Calculated properties

(100)-oriented Y$_3$CuO surface (No. 63), 5.3 Å thin film by r²SCAN+D3(BJ)-ATM -> calculated band gap 0.00 eV
Ga$_2$Se$_5$ (No. 12), atomically thin sheet, 1 layer thick by HSE12s -> calculated band gap 2.30 eV
(100)-oriented IrAl$_3$ surface (No. 62), 10.6 Å thin film by DFT-LDA -> calculated band gap 0.00 eV
(11$\bar{2}$0)-oriented ordered KPbAs$_{0.5}$Sb$_{0.5}$ surface (No. 156), 4.4 Å thin film by DFT (PBEsol) -> calculated band gap 0.64 eV
(100)-oriented Zn$_2$NI surface (No. 62), 9.5 Å thin film by DFT-LDA -> calculated band gap 1.16 eV
(100)-oriented MnGa$_3$ surface (No. 136), 9.2 Å thin film by PBEsol+DMFT -> calculated band gap 0.00 eV
(001)-oriented LaYS$_3$ surface (No. 11), 15.6 Å thin film by DFT (r2SCAN) -> calculated band gap 1.55 eV
MnMoP2 (P63/mmc), (11-20) surface, 4.8 Å film by hybrid DFT (HSE06) -> calculated band gap 0.00 eV
YAg$_2$In, (110) thin film, ≈10 Å thick, Ag → Cu substitution at the outermost Ag sites by hybrid DFT (HSE06) -> calculated band gap 0.00 eV
(110)-oriented Ta$_3$WMn$_2$ surface (No. 123), 8.7 Å thin film by DFT (PBEsol) -> calculated band gap 0.00 eV
Zr$_2$VC (No. 194) by HISS -> calculated band gap 0.00 eV
(10$\bar{1}$0)-oriented CaMgPt$_2$Al$_2$ surface (No. 164), 7.6 Å thin film by DFT (PBEsol) -> calculated band gap 0.00 eV
(001)-oriented Ni$_3$Ge$_4$ surface (No. 12), 4.7 Å thin film by HISS -> calculated band gap 0.00 eV
GaPbIO$_6$ (No. 149) by DFT (r2SCAN) -> calculated band gap 2.32 eV
SnGeO$_3$ (No. 148), atomically thin sheet, 1 layer thick by hybrid DFT (HSE06) -> calculated band gap 4.74 eV
IrRuRh3Pt2 (Cm) by HSE12s -> calculated band gap 0.00 eV
MgRh3In2 (P-3m1) by DFT (r2SCAN) -> calculated band gap 0.00 eV
(010)-oriented SrZnO$_2$ surface (No. 33), 10.8 Å thin film by hybrid DFT (HSE06) -> calculated band gap 3.44 eV [lab value: SrZnO2 (Pnma): band gap = 3.95 eV (nanostructure, optical absorption edge)]
MgGa2Te4 (I-42m), (101) surface, 21.4 Å film by hybrid DFT (HSE06) -> calculated band gap 1.62 eV
Ru$_3$CuAl$_2$ (No. 164) by r²SCAN+D3(BJ)-ATM -> calculated band gap 0.00 eV
arsenopyrite-type IrN$_2$ by hybrid DFT (HSE06) -> calculated band gap 1.05 eV
CaLi$_4$AsP (No. 10) by hybrid DFT (HSE06) -> calculated band gap 1.63 eV
ordered CdAl$_{1.5}$In$_{0.5}$O$_4$ (No. 166) by hybrid DFT (HSE06) -> calculated band gap 3.58 eV
YRu$_4$Sn$_6$ (No. 121) by DFT (PBEsol) -> calculated band gap 0.00 eV